Computed values

rock-salt CsCl [Fm-3m], (110) surface, 4.9 Å film; r2SCAN+rVV10; conduction band minimum below the vacuum level: 0.75 eV
indium monotelluride [I4/mcm], (101) surface plane, 8.1 Å slab; GGA-PBEsol; specific surface energy: 0.43 J m-2
TlTaS3 [Pnma], (010) surface plane, 3.5 Å slab; GGA-PBE; specific surface energy: 0.15 J m-2
CdZnO2 [P3m1], (11-20) surface plane, 3.4 Å slab; HSE06@PBE; ionisation energy: 7.19 eV
GeSi3C3Sn [P3m1], (11-20) surface plane, 6.8 Å slab; GGA-PBE; D(E) averaged from about 0.2 eV below to about 0.2 eV above E_F: 0.181 states/eV per atom
2H-gallium phosphide, (10-10) surface plane, 13.5 Å slab; PBE0@PBE; conduction band minimum below the vacuum level: 3.26 eV [experiment: GaP (cubic, F-43m): electron affinity = 4 eV]
TiWAl6 [C2/m], (010) surface plane, 7.6 Å slab; GGA-PBE; D(E) averaged from about 0.2 eV below to about 0.2 eV above E_F: 0.628 states/eV per atom
HfTiGe2Si2 [F222], (110) surface plane, 4.4 Å slab; GGA-PBEsol; D(E) averaged from about 0.2 eV below to about 0.2 eV above E_F: 0.566 states/eV per atom
galena (lead(II) sulfide) [Fm-3m]; HSE06; theoretical minimum direct band gap: 0.955 eV [experiment: smallest direct gap = 0.41 eV (rocksalt, 300 K)]
Ti2PtAu [P4/mmm], (110) surface plane, 8.0 Å slab; WC; D(E) averaged from about 0.2 eV below to about 0.2 eV above E_F: 1.136 states/eV per atom
Ti8C5 [R-3m], B substituting for C (site 2 of 3), 1 out of 10; GGA-PBE; D(E) averaged from about 0.4 eV below to about 0.4 eV above E_F: 0.546 states/eV per atom
wurtzite copper iodide [P63mc], Zn substituting for Cu, 1 out of 18; LAK; largest local spin magnetic moment μ_spin: 0.316 μ_B
iron(II) sulfide [P4/nmm], sheet, layer count 2; PBE+D3(BJ) (remark: doubtful); cleavage energy: 0.51 J m-2
bcc Fe [Im-3m], (001) surface, 8.5 Å film; MACE-MPA-0 (machine-learned potential); specific surface energy: 2.51 J m-2 [experiment: Fe (α (bcc), Im-3m): mean surface energy = 2.2 J/m²]
NbW2CrP2 [P4mm]; GGA-PBE; enthalpy of formation: -0.27 eV per atom
TiAlSi [Fdd2]; PW91; D(E) averaged from about 0.4 eV below to about 0.4 eV above E_F: 0.787 states/eV per atom
WTiO4 [Cmmm], (010) surface, 13.7 Å film; CHGNet 0.3.0 (machine-learned potential); specific surface energy: 0.47 J m-2
boron arsenide, sheet; HSEsol (remark: doubtful: differences from other cells or methods may come from unequal k-meshes, smearings or other settings); conduction band minimum below the vacuum level: 4.09 eV
disilicon dinitride oxide [Cmc21], (010) surface plane, 11.1 Å slab; GGA-PBEsol (remark: doubtful: it includes the strain energy of another functional's geometry); specific surface energy: 2.16 J m-2
AlN [Fm-3m], In substituting for Al, 1 in 16; GGA-PBE (remark: doubtful: it includes the strain energy of another functional's geometry); substitution energy: 5.22 eV
delta-hafnium nitride, (001) surface plane, 4.5 Å slab; GGA-PBEsol; D(E) averaged from about 0.2 eV below to about 0.2 eV above E_F: 0.462 states/eV per atom
Cs2YAgF6 [Fm-3m], (110) surface plane, 6.6 Å slab; rev-vdW-DF2; theoretical minimum direct band gap: 3.149 eV
sulvanite-type copper vanadium selenide; LDA; mean atomic volume: 20.1 Å³ per atom
Ti3Co3SiGe2 [P-6]; WC; D(E) averaged from about 0.4 eV below to about 0.4 eV above E_F: 0.769 states/eV per atom; spin polarization near E_F: 2.69 %; largest local spin magnetic moment μ_spin: 0.145 μ_B
zinc-blende indium phosphide [F-43m], (110) surface plane, 12.5 Å slab; LDA; ionisation energy: 5.22 eV [experiment: ionisation energy = 5.69 eV ((110) face, photothreshold)]
TiSi3O8 [P2/m], Er substituting for Ti, 1 in 4; GGA-PBEsol (remark: doubtful); total spin moment per cell: 3.803 μ_B; largest local spin magnetic moment μ_spin: 3.056 μ_B
ScCu3In2O6 [C2/m], (010) surface plane, 9.8 Å slab; GGA-PBEsol; nearest-neighbor distance averaged over all atoms: 1.884 Å; separation of the film's two opposite outermost atomic planes: 8.080 Å; minimum interatomic distance: 1.797 Å
Zn2SSe [P3m1], neutral Se-on-S antisite, 36-atom host supercell, chemical potentials taken from the elemental phases; MACE-MPA-0 (machine-learned potential); formation energy E_f: 0.16 eV
face-centered cubic palladium, (111) surface plane, 15.9 Å slab; GGA-PBEsol; D(E) averaged from about 0.2 eV below to about 0.2 eV above E_F: 2.278 states/eV per atom
α-aluminum; GGA-PBEsol; mean atomic volume: 16.2 Å³ per atom [experiment: volume = 16.60 Å³/atom (diffraction)]
vanadyl arsenate [P-1], sheet, 1-layer slab; PBE+D3(BJ); conduction band minimum below the vacuum level: 7.17 eV
Zr2SnGeO8 [I-42m]; GGA-PBE; mean atomic volume: 11.3 Å³ per atom